In3AlP3Sb (Pmm2), biaxial ε∥ = +1%, (100) plane by HSE -> atomic volume 26.8 Å^3/atom
Cu2SnSTeSe (P21) by DFT-LDA -> atomic volume 22.8 Å^3/atom
Y2AgGe (Amm2) by r²SCAN -> bulk resistivity at room temperature 43.0 micro-ohm cm
Sr3GeO (Imma), in the unit cell of Ba3GeO by DFT-LDA -> theoretical bandgap 0.00 eV
LaNbO4 (lanthanum orthoniobate) (P2/c) by DD-r²SCANH -> theoretical minimum vertical band gap 5.853 eV; vs experiment: LaNbO4 (C2/c): optical gap 4.35 eV (from a fit that allows for excitons, at an unstated temperature, by diffuse reflectance, on a powder)
VO3 (R-3m) by HSE (remark: doubtful: it includes the strain energy of another functional's geometry) -> heat of formation -1.51 eV/atom
Pb3SnO (Pm-3m) by GGA-PBEsol -> VRH Poisson's ratio 0.340, polycrystalline longitudinal elastic wave velocity vl 3.026 km/s, vt (polycrystal) 1.490 km/s, Debye temperature (elastic) 170.6 K
ZrTa3Al2 (Fmm2) by GGA-PBEsol -> theoretical bandgap 0.00 eV
W3Si2 (P4/mbm) by r²SCAN -> N(E) within ~0.2 eV of EF 0.446 states/eV per atom
gamma-trigermanium tetranitride by r²SCAN+D3(BJ) -> static εr 14.5; vs experiment: Ge3N4 (phase not stated): static permittivity 6.5 (film)
gamma-gallium monoselenide (R3m), uniaxially strained by +2.4% along [1-100] by HSE06+D3 -> theoretical minimum vertical band gap 1.653 eV; vs experiment: unstrained GaSe (R3m): band gap 2.1 eV (Photoluminescence)
Be2Zn3CdSe2S2Te2 (P1) by GGA-PBEsol -> theoretical bandgap 1.40 eV